First-principles data

The (11-20) surface of MgZnO2 (P3m1) (9.9 Å film) was studied in HSE06@PBE, where its electron affinity equals 3.5 eV.
Ge9SnSi2 (Cm) was studied in PET-OMat-S (machine-learned potential), where its energy of mixing from Ge3Si and Ge3Sn in the R3m structure equals -0.428 meV/atom.
cubic lithium iodide was studied in DFT-PBEsol, where its volume equals 26 Å³ per atom. Experimentally, it has a volume of 27.00 Å³/atom (diffraction).
Within HSEsol, the (110) surface of RbKCl2 (P4/mmm) (6.3 Å film) is found to have a theoretical smallest direct gap of 6.030 eV.
Within DFT (LDA), a 2D form of WSTe (R3m) (4 layers) (remark: doubtful) is found to have a work function of 6.0 eV.
Within revTPSS, a neutral vacant tin site (Va_Sn) in Mg2SnS3 (Immm) (30-atom cell, from the pure elements) (remark: doubtful: it includes the strain energy of another functional's geometry) is found to have a formation energy of 0.2 eV.
NbRu3O8 (Cmmm) was studied in DFT-r2SCAN, where its density of states within about 0.4 eV of the Fermi level equals 0.513 states/eV per atom.
Mg2ZnCd3SSe5 (P3m1) was studied in DFT-HSE06, where its theoretical band gap equals 1.9 eV.
Within vdW-DF-cx, Sc2AlN3 (C2/c) (remark: doubtful: it includes the strain energy of another functional's geometry) is found to have a formation energy of -2.0 eV per atom.
Within DFT-PBEsol, Cd3ZnTeS3 (R3m) (remark: doubtful) is found to have a static dielectric constant of 11.
Within DFT-PBE, the (010) surface of FeB-type TiSi (Pnma) (9.1 Å film) is found to have a density of states within about 0.2 eV of the Fermi level of 0.577 states/eV per atom.
Within DFT-PBE, Ba2Ca2LiMg3Zn4 (Pm) is found to have a density of 3.656 g/cm³, a mean distance to the nearest neighbour of 3.064 Å, a lattice constant a of 6.018 Å, a lattice constant b of 9.719 Å, a lattice constant c of 6.158 Å and a β of the conventional cell of 118.6 °.